Calculations on CoNiCuAl₃ (space group P3m1) (under biaxial strain of +1.6% in the (112̄0) plane) with LDA yield a density of states within about 0.2 eV of the Fermi level of 0.410 states/eV per atom.
With PBEsol, we obtain for Lu₃GeSe₂ (space group Immm) a density of 9.483 g/cm³, a mean distance to the nearest neighbour of 2.769 Å, a lattice constant a of 3.979 Å, a lattice constant b of 5.586 Å, a lattice constant c of 11.90 Å and a mean distance from the Lu site to its 6 nearest neighbours of 2.805 Å.
With r²SCAN, we obtain for HfVW₂ (space group F4̄3m) (remark: doubtful: two programs disagree under PBEsol) an electron-phonon coupling constant λ of 0.649.
Calculations on In₃P₂As (space group Imm2) with PET-MAD-S 1.6 (machine-learned potential) yield a lowest optical phonon at the zone centre (negative if imaginary) of 60.45 cm⁻¹, a mean lattice thermal conductivity at 300 K of 36.41 W/(m K) and a mean lattice thermal conductivity at 300 K with a single isotope of each element of 36.51 W/(m K).
With rVV10, we obtain for Sb₂STeSe (space group P2/m) an energy of formation of -0.26 eV per atom.
Calculations on Ta₄NbTiC₃ (space group P3m1) with MACE-MPA-0 (machine-learned potential) yield a shear modulus (Hill average) of 103.7 GPa, a Young's modulus (Hill average) of 273.1 GPa, an elastic constant C11 of 441.9 GPa, an elastic constant C12 of 153.7 GPa, an elastic constant C13 of 152.5 GPa and an elastic constant C33 of 438.5 GPa.
With LDA, we obtain for TaMnIrAl (space group F4̄3m) (-0.75% uniaxial deformation along [111]) (remark: without LO-TO splitting) a top optical phonon of 328 cm⁻¹.
Calculations on SnSe₂O₆ (space group P2₁/c) (under biaxial strain of +2.4% in the (100) plane) with SevenNet-l3i5 (machine-learned potential) yield a lowest optical phonon at the zone centre (negative if imaginary) of 25.55 cm⁻¹.
Calculations on Ag₂Pd₃Sn₂ (space group R3m) with r²SCAN yield a density of states within about 0.2 eV of the Fermi level of 0.298 states/eV per atom.
Calculations on La6N2O2SeS3 (space group Cm) with PBEsol (remark: doubtful) yield a hole mass (harmonic mean over directions) of 3.393 m_e.
Calculations on CeCuGe (space group P63/mmc) (+1.6% biaxial strain in the (0001) plane) with HSE06 yield a net moment of 0.34 μB per atom. Measurements on unstrained CeCuGe (P63/mmc) find a saturation moment per atom of 0.4 μB (powder, 4.2 K, magnetization to 35 T extrapolated to zero field).
With LDA, we obtain for SrAuZn₃ (space group Fmm2) a volume of 19.4 Å³ per atom.